DFT results

In the lab, FeO(OH) (goethite, Pnma) shows a bulk modulus of 120 GPa (298 K, second-order Birch-Murnaghan fit, K' fixed at 4, diamond anvil cell XRD). iron oxyhydroxide (FeO(OH)) in #19 was studied in r2SCAN+U, where its bulk modulus B0 equals 152 GPa.
Mg₂BN₂H in #12 was studied in r2SCAN, where its bulk modulus B0 equals 44 GPa.
GaNaCs₂P₂ in #72 was studied in r2SCAN+rVV10, where its bulk modulus B0 equals 24 GPa.
TaHf₂GdB₆ in #6 was studied in r2SCAN, where its bulk modulus B0 equals 192 GPa.
In experiments on Re3B (Cmcm), the bulk modulus is 409 GPa (high-pressure X-ray diffraction). Within r2SCAN, Re₃B in #12 is found to have a bulk modulus B0 of 382 GPa.
Within r2SCAN, lithium aluminate (LiAlO₂) in #166 is found to have a bulk modulus B0 of 152 GPa.
Within r2SCAN, GaNi₂Lu₂ in #71 is found to have a bulk modulus B0 of 110 GPa.
Zn₅Ir₂Ni in #55 was studied in r2SCAN+rVV10, where its bulk modulus B0 equals 190 GPa.
Within r2SCAN, Na₂CsBO₃ in #59 is found to have a bulk modulus B0 of 54 GPa.
MnCs₂F₅ in #123 was studied in r2SCAN, where its bulk modulus B0 equals 23 GPa.
La₂NaCsO₄ in #6 was studied in r2SCAN+rVV10, where its bulk modulus B0 equals 50 GPa.
Within r2SCAN, GaNiHf in #62 is found to have a bulk modulus B0 of 161 GPa.
chromium oxybromide (CrOBr) in #59 was studied in r2SCAN+rVV10, where its bulk modulus B0 equals 50 GPa.
Within r2SCAN+rVV10, RbAuO in I4/mmm is found to have a bulk modulus B0 of 34 GPa.
Within r2SCAN, SrAg₂O₂ in #141 is found to have a bulk modulus B0 of 75 GPa.
Within r2SCAN+rVV10, CsSiIO₆ in #149 is found to have a bulk modulus B0 of 72 GPa.
Within r2SCAN, AlLuF₆ in #225 is found to have a bulk modulus B0 of 106 GPa.
Within r2SCAN+rVV10, CsPbLaF6 in P3 is found to have a bulk modulus B0 of 60 GPa.
Within r2SCAN, NiLuC₂ in #38 is found to have a bulk modulus B0 of 178 GPa.
CdHgSe₂ in #122 was studied in r2SCAN+rVV10, where its bulk modulus B0 equals 54 GPa.
Within r2SCAN+rVV10, RbAl3TeO8 in R-3m is found to have a bulk modulus B0 of 59 GPa.
As measured, LiH (B1 (NaCl type), Fm-3m) has a bulk modulus of 34.24 GPa. Within PBE, lithium hydride (LiH) in #136 is found to have a bulk modulus B0 of 26 GPa.
Within r2SCAN, Ir₄NbHfB₄ in #1 is found to have a bulk modulus B0 of 286 GPa.
Within r2SCAN, LuCoC2 in Amm2 is found to have a bulk modulus B0 of 189 GPa.
NiCoKAs₂ in #119 was studied in r2SCAN, where its bulk modulus B0 equals 42 GPa.
Within r2SCAN+U, URh₂O₆ in #162 is found to have a bulk modulus B0 of 225 GPa.
RbGeIO₆ in #149 was studied in r2SCAN+rVV10, where its bulk modulus B0 equals 66 GPa.
Within r2SCAN, Re3PdSi4 in R3 is found to have a bulk modulus B0 of 229 GPa.
La₈C₁₁N₂₂I₂ in #12 was studied in r2SCAN+rVV10, where its bulk modulus B0 equals 84 GPa.
Within PBE, MgGa4 in I4/m is found to have a bulk modulus B0 of 48 GPa.
Within r2SCAN, SnPtSr in #62 is found to have a bulk modulus B0 of 77 GPa.
Experiment gives ReO3 (Pm-3m) a bulk modulus of 211 GPa (from measured elastic constants). cubic rhenium trioxide in #221 was studied in r2SCAN, where its bulk modulus B0 equals 267 GPa.